First-principles data

Q: What does MACE-MPA-0 (machine-learned potential) give for hafnium tungsten molybdenum nitride (HfWMo2N4) in P3m1 (at 2.5 gigapascals)?
A: The volume is 10.5 Å³/atom.

Task: estimate the Stillinger-Weber (force field) result for a sheet of WMoSe4 (+2% biaxial strain in its plane).
Answer: lowest optical phonon at the zone centre (negative if imaginary) 120.7 cm⁻¹

Task: estimate the LDA result for SnCuO2 in P4/nmm.
Answer: density of states within about 0.2 eV of the Fermi level 0.349 states/eV per atom

Q: What does PBE give for titanium vanadium oxide (TiVO4) in P21/m (-1.5% isotropic strain within the (100) plane) (remark: doubtful: the gap is so narrow that the bands may be inverted)?
A: The electron effective mass is 1.34 m_e.

Q: What does PBEsol give for hafnium vanadium oxide (HfVO4) in P21/c?
A: The density of states within about 0.4 eV of the Fermi level is 0.419 states/eV per atom, the spin polarisation near the Fermi level is 95.53 % and the largest spin moment on one atom is 0.784 μB.

Q: What does MACE-MPA-0 (machine-learned potential) give for CeNO4 in Cmcm?
A: The formation energy is -1.82 eV/atom.

Task: estimate the PBEsol result for Ge3SSe5 in P3m1 (constrained to the Sn3SSe5 lattice).
Answer: density of states within about 0.2 eV of the Fermi level 0.429 states/eV per atom

Q: What does PBE give for manganese gallium arsenide (Mn10Ga3As3) in P-62m?
A: The magnetic moment is 1.70 μB/atom.

Task: estimate the PBEsol result for InGa2As3 in I-4m2 (+1.6% biaxial strain in the (001) plane, other dimensions held).
Answer: lowest optical phonon at the zone centre (negative if imaginary) 57.61 cm⁻¹

Q: What does r2SCAN give for RuCoAl2 in P4/mmm (remark: without LO-TO splitting)?
A: The highest zone-center phonon is 393 cm-1.

Task: estimate the PBEsol result for chromium tungsten hafnium nitride (CrWHfN3) in P3m1 (remark: not the ground state).
Answer: density of states within about 0.4 eV of the Fermi level 0.418 states/eV per atom and largest spin moment on one atom 1.912 μB

Task: estimate the HSE06@PBE result for GeSi2N4 in Cc (+0.8% uniaxial strain along [100]).
Answer: computed band gap 4.72 eV

Q: What does r2SCAN+D3(BJ) give for hafnium platinum sulfide (HfPtS4) in P2/m (+0.75% isotropic strain within the (100) plane)?
A: The electron effective mass is 0.44 m_e.

Task: estimate the r2SCAN result for WNb2 in P-3m1 (remark: without LO-TO splitting).
Answer: highest zone-center phonon 215 cm-1

Q: What does PBE+D3(BJ) give for Ga2SeS in R3m (at 6 GPa)?
A: The lattice constant a is 3.593 Å, the lattice constant c is 22.00 Å, the density is 5.072 g/cm³, the mean distance to the nearest neighbour is 2.372 Å and the mean distance from the Ga site to its 4 nearest neighbours is 2.381 Å.

Q: What does MACE-MPA-0 (machine-learned potential) give for ordered TlCl0.5I0.5 in P4/mmm?
A: The bulk modulus is 15 GPa.

Task: estimate the PBEsol result for strontium zirconium titanium oxide (Sr2ZrTiO6) in P4/mbm.
Answer: formation energy -3.30 eV/atom

Q: What does PBEsol give for hafnium niobium chromium nitride (Hf3Nb2Cr3N8) in Pm?
A: The magnetic moment is 0.41 μB/atom.

Q: What does PBEsol give for scandium indium gallium oxide (ScInGa2O6) in Cm (+3% isotropic strain within the (001) plane)?
A: The electron effective mass is 0.29 m_e.

Q: What does PBEsol give for copper bismuth oxide (CuBiO2) in R-3m (remark: doubtful)?
A: The density of states within about 0.2 eV of the Fermi level is 0.143 states/eV per atom.

Q: What does optB88-vdW give for wurtzite-derived magnesium germanium nitride (+2% isotropic strain within the (100) plane)?
A: The energy relative to the unstrained cell is 8.352 meV/atom and the mean in-plane stress, positive in tension is 5.502 GPa.

Q: What does PBEsol give for strontium iron zirconium oxide (SrFe2ZrO6) in P4/mmm (at 16 gigapascals)?
A: The change in volume is -7.093 %.

Q: What does HSE06@PBE give for Sn2Ge2SSe2Te in Pm (at 4.5 gigapascals) (remark: doubtful: the step to a band edge, which was taken from another method's bands, may not hold here)?
A: The computed band gap is 0.37 eV.

Task: estimate the PET-OMat-S (machine-learned potential) result for Ni7Ge2Si2 in P3m1 (at 6 gigapascals).
Answer: volume 11.6 Å³/atom

Q: What does PBE give for GaAlNP in P3m1 (+4.5% shear strain between [11-20] and [1-100])?
A: The energy relative to the unstrained cell is 5.668 meV/atom and the shear stress is 2.751 GPa.

Task: estimate the PET-MAD-S 1.6 (machine-learned potential) result for MgZnH3F in Amm2.
Answer: formation energy -0.83 eV/atom

Task: estimate the rSCAN result for B3 beryllium sulphide (under uniaxial strain of +1.5% in the [001] direction, other dimensions fixed).
Answer: computed smallest direct gap 6.130 eV

Experiment gives TlCl (Pm-3m) a volume of 29.68 Å³/atom (diffraction).
Task: estimate the rSCAN result for thallous chloride in Pm-3m.
Answer: volume 28.1 Å³/atom

Experiment gives YAlO3 (P63/mmc) a volume of 12.34 Å³/atom (diffraction).
Q: What does optB86b-vdW give for cubic perovskite YAlO3 in Pm-3m?
A: The volume is 10.1 Å³/atom.

Task: estimate the PBEsol result for Cd5HgS3Se3 in P3m1.
Answer: bulk modulus 56 GPa

Task: estimate the PBE result for Cd5HgS2Se4 in P3m1 (+1.6% isotropic strain within the (0001) plane).
Answer: volume 29.3 Å³/atom

Task: estimate the PBE result for gamma-molybdenum monocarbide in P-6m2 (under uniaxial strain of -1% in the [0001] direction).
Answer: volume 10.4 Å³/atom